First-principles data

Task: estimate the r2SCAN+rVV10 result for the calcium lead fluoride Ca2PbF6 in I4/mmm, tetragonal.
Answer: shear modulus 36 GPa and elastic modulus (E) 95 GPa

Q: What does r2SCAN+rVV10 give for As1 Sb1 Sr3 in Pnma, orthorhombic?
A: The shear modulus is 16 GPa and the elastic modulus (E) is 42 GPa.

Task: estimate the DFT (r2SCAN) result for the hafnium zirconium nitride Hf2Zr7N10 in R-3m, rhombohedral.
Answer: shear modulus 115 GPa and elastic modulus (E) 298 GPa

Task: estimate the DFT (r2SCAN) result for RuPdZn6 in Fm-3m.
Answer: shear modulus 53 GPa and elastic modulus (E) 142 GPa

Q: What does DFT (r2SCAN) give for the scandium zirconium carbide ScZrC in P4/nmm, tetragonal?
A: The shear modulus is 93 GPa and the elastic modulus (E) is 223 GPa.

Q: What does DFT (r2SCAN) give for ordered In0.5Ga0.5N in P-421m, tetragonal?
A: The shear modulus is 77 GPa and the elastic modulus (E) is 200 GPa.

Task: estimate the DFT (r2SCAN) result for the scandium hafnium tantalum nitride Sc2HfTaN4 in P4/mmm, tetragonal.
Answer: shear modulus 188 GPa and elastic modulus (E) 457 GPa

Q: What does r2SCAN+rVV10 give for Mg4HfTi3N8 in C2/m?
A: The shear modulus is 165 GPa and the elastic modulus (E) is 394 GPa.

Q: What does r2SCAN+rVV10 give for Mg25SnSe27 in Cm?
A: The shear modulus is 16 GPa and the elastic modulus (E) is 44 GPa.

Task: estimate the r2SCAN+rVV10 result for the lanthanum tin telluride La6SnTe7 in P21, monoclinic.
Answer: shear modulus 31 GPa and elastic modulus (E) 78 GPa

Task: estimate the r2SCAN+rVV10 result for the barium indium telluride BaIn2Te4 in Cccm, orthorhombic.
Answer: shear modulus 12 GPa and elastic modulus (E) 32 GPa

Q: What does DFT (r2SCAN) give for Al5 Li1 N4 O2 in P2/m, monoclinic?
A: The shear modulus is 96 GPa and the elastic modulus (E) is 240 GPa.

Q: What does DFT (r2SCAN) give for D019 Ti3Al?
A: The shear modulus is 65 GPa and the elastic modulus (E) is 165 GPa.
When Ti3Al (P63/mmc) is measured, the shear modulus is 59 GPa and the Young's modulus is 145 GPa (polycrystal, 298 K, stoichiometric binary).

Task: estimate the r2SCAN+rVV10 result for intermetallic KCo4Ga5 in P4/nmm, tetragonal.
Answer: shear modulus 18 GPa and elastic modulus (E) 46 GPa

Q: What does DFT (r2SCAN) give for intermetallic MnRuGa2 in I4/mmm, tetragonal?
A: The shear modulus is 74.7 GPa and the elastic modulus (E) is 193 GPa.

Q: What does DFT (r2SCAN) give for H1 Mo3 N3 in P-3m1, trigonal?
A: The shear modulus is 132 GPa and the elastic modulus (E) is 348 GPa.

Task: estimate the r2SCAN+U result for SrNiP2O7 in P21/c.
Answer: shear modulus 43 GPa and elastic modulus (E) 108 GPa

Q: What does DFT (r2SCAN) give for K2CdO2 in Pbcn?
A: The shear modulus is 18 GPa and the elastic modulus (E) is 48 GPa.

Q: What does DFT (r2SCAN) give for the calcium lutetium zirconium sulfide CaLu2ZrS6 in C2/m, monoclinic?
A: The shear modulus is 31 GPa and the elastic modulus (E) is 76 GPa.

Task: estimate the r2SCAN+rVV10 result for Ag3Al5S9 in C2.
Answer: shear modulus 21 GPa and elastic modulus (E) 55 GPa

Q: What does r2SCAN+rVV10 give for TlReTcO8 in P-1?
A: The shear modulus is 11 GPa and the elastic modulus (E) is 26 GPa.

Task: estimate the DFT (r2SCAN) result for Cs1 Ir11 Li1 Sb2 Ti2 in P4/mmm, tetragonal.
Answer: shear modulus 67 GPa and elastic modulus (E) 166 GPa

Task: estimate the r2SCAN+U result for Al1 Li4 Mg2 Mn2 O12 Sc3 in P2, monoclinic.
Answer: shear modulus 94 GPa and elastic modulus (E) 232 GPa

Q: What does DFT (r2SCAN) give for the potassium thallium uranium oxide KTl3UO5 in Cm, monoclinic?
A: The shear modulus is 18 GPa and the elastic modulus (E) is 46 GPa.